{"compound": "rock-salt ZrN", "space_group": "Fm-3m", "method": "SevenNet-l3i5 (machine-learned potential)", "ΔEf [eV per atom]": -1.7, "expt.": "formation enthalpy -368.2 kJ/mol (cubic, 298 K)"}
{"compound": "TiNbMn₂Fe₂", "space_group": "Cmc2₁, orthorhombic", "method": "DFT (PBEsol)", "remark": "doubtful: it includes the strain energy of another functional's geometry", "ΔEf [eV per atom]": -0.2}
{"compound": "YIn₂Ga₉N₁₂", "space_group": "P1, triclinic", "method": "r2SCAN meta-GGA", "ΔEf [eV per atom]": -0.6}
{"compound": "HfTaS2Te2", "space_group": "P2/m", "system": "sheet, 1 layer", "method": "r2SCAN+D3(BJ)", "ΔEf [eV per atom]": -1.0}
{"compound": "ZrGeSi2N4O2", "space_group": "P1", "method": "DFT (PBEsol)", "ΔEf [eV per atom]": -1.5}
{"compound": "Cs₂PbSnI₃Cl₃", "space_group": "Pmmm, orthorhombic", "method": "PET-OMat-S (machine-learned potential)", "ΔEf [eV per atom]": -1.4}
{"compound": "SiP", "system": "nanosheet", "method": "PET-OMAD-S (machine-learned potential)", "ΔEf [eV per atom]": -0.1}
{"compound": "Cs₃OCl", "space_group": "Pnma, orthorhombic", "method": "MACE-MPA-0 (machine-learned potential)", "ΔEf [eV per atom]": -1.5}
{"compound": "cubic CsSnBr3", "space_group": "Pm-3m", "method": "revPBE", "remark": "doubtful: it includes the strain energy of another functional's geometry", "ΔEf [eV per atom]": -1.2}
{"compound": "CuSe", "space_group": "P6₃/mmc, hexagonal", "method": "SevenNet-0 (machine-learned potential)", "ΔEf [eV per atom]": -0.1, "expt.": "CuSe (α, P63/mmc): formation enthalpy -39.5 kJ/mol (298.15 K, direct synthesis calorimetry)"}
{"compound": "ordered Cd₀.₂₅Hg₀.₂₅Zn₀.₅S", "space_group": "P3m1, trigonal", "method": "PET-OMAD-S (machine-learned potential)", "ΔEf [eV per atom]": -0.6}
{"compound": "wurtzite SnC", "space_group": "P6₃mc, hexagonal", "method": "DFT (PBEsol)", "remark": "doubtful: it includes the strain energy of another functional's geometry", "ΔEf [eV per atom]": 0.8}
{"compound": "orthorhombic CaCl2", "space_group": "Pnnm", "method": "r2SCAN meta-GGA", "ΔEf [eV per atom]": -2.7, "expt.": "formation enthalpy -796 kJ/mol, or -2.75 eV/atom (deformed rutile, 298 K)"}
{"compound": "low-temperature LaIr₂Si₂", "method": "DFT (PBE)", "ΔEf [eV per atom]": -1.0}
{"compound": "ordered Sc₀.₈In₀.₂N", "space_group": "C2/m, monoclinic", "method": "DFT (PBEsol)", "ΔEf [eV per atom]": -1.6}
{"compound": "Sn2Pt2S7Se", "space_group": "Cm", "system": "sheet, 1 layer", "method": "LAK", "remark": "doubtful: it includes the strain energy of another functional's geometry", "ΔEf [eV per atom]": -0.5}
{"compound": "In5PAs3Sb", "space_group": "R3m", "method": "PBE+D3(BJ)", "remark": "doubtful: it includes the strain energy of another functional's geometry", "ΔEf [eV per atom]": -0.1}
{"compound": "AlB₃N₂P₂", "space_group": "Cm, monoclinic", "method": "rSCAN", "remark": "doubtful: it includes the strain energy of another functional's geometry", "ΔEf [eV per atom]": -0.5}
{"compound": "Au₂As₂P", "space_group": "C2/m, monoclinic", "method": "r2SCAN meta-GGA", "ΔEf [eV per atom]": 0.0}
{"compound": "SnSi₅Ge₆", "space_group": "P4̄m2, tetragonal", "method": "LAK", "remark": "doubtful: it includes the strain energy of another functional's geometry", "ΔEf [eV per atom]": 0.1}
{"compound": "CdHgZnTe3", "space_group": "P1", "method": "DFT (PBEsol)", "ΔEf [eV per atom]": -0.3}
{"compound": "KI", "space_group": "Pm3̄m, cubic", "method": "optB86b-vdW", "remark": "doubtful: it includes the strain energy of another functional's geometry", "ΔEf [eV per atom]": -1.7, "expt.": "KI (Fm-3m): formation enthalpy -327.9 kJ/mol (compiled standard enthalpy)"}
{"compound": "Nb₃VN₄", "space_group": "P6̄m2, hexagonal", "method": "SevenNet-l3i5 (machine-learned potential)", "ΔEf [eV per atom]": -1.0}
{"compound": "LiAlS₂", "space_group": "I4̄2d, tetragonal", "method": "DFT (PBE)", "ΔEf [eV per atom]": -1.3}